AuNi4Ti (F-43m), at 10 GPa by DFT-r2SCAN → reflectance at 589 nm 62.08 %, index of refraction at 589 nm 2.800, 589 nm extinction coefficient 3.886, index of refraction at 193 nm 1.163, 193 nm extinction coefficient 1.764
RhLiNa2H6 (P-3m1) by DFT-PBEsol → formation energy per atom -0.40 eV per atom
Hf4Si2CN (P-3m1) by HSE12s → theoretical VBM–CBM gap 0.00 eV
Ni3CoGeSi3 (R3), +1.5% biaxial strain in the (0001) plane by DFT-HSE06 → theoretical VBM–CBM gap 0.00 eV
PuAl3 (Pm-3m) by PBEsol+SOC (remark: not the ground state) → net magnetization 1.18 μB per atom
ZnO (P6_3mc) by DFT-PBEsol → harmonic average of the effective mass of holes over crystal directions 0.360 m_e [measured: ZnO (wurtzite, P63mc): hole mass 0.59 m_e]
BiS2 (C2/m) by rev-vdW-DF2 → K0 23 GPa [measured: BiS2 (monoclinic high-pressure phase, C2/m): bulk modulus 35.5 GPa (powder XRD in diamond anvil cell)]
Al2TeSe4 (C2/m) by DD-RSH-CAM → theoretical minimum direct band gap 2.543 eV
C7H3F2As (P2_1/m) by rVV10 → formation energy per atom -0.16 eV per atom
Ga4Al3P4As3 (R3m) by PET-OMAD-S (machine-learned potential) → K0 74 GPa
C2H3AuClN (P2_1/m) by HSE06+D3(BJ) → theoretical minimum direct band gap 4.808 eV
SrPdSn2 (Pnma) by PET-OMAD-S (machine-learned potential) → formation energy per atom -0.68 eV per atom
La2Pd4Al3Si (P-4m2), +1.6% biaxial strain in the (100) plane by rMS-RPBEl → ΔE vs. the undeformed cell 4.806 meV per atom, average in-plane normal stress (+ tensile, − compressive) 2.587 GPa
CuAgIr4 (Amm2) by HISS+SOC → theoretical VBM–CBM gap 0.00 eV
cubic FeLaO3 by DFT-PBEsol (remark: doubtful) → V/N 11.0 Å³/atom [measured: FeLaO3 (Pnma): volume 12.10 Å³/atom (50 K, diffraction)]
Ni5CoFe6 (P2/m) by DFT-PBEsol → shortest Fe–neighbor distance in the first coordination shell 2.465 Å, maximum distance from Fe to its first-shell neighbors 2.497 Å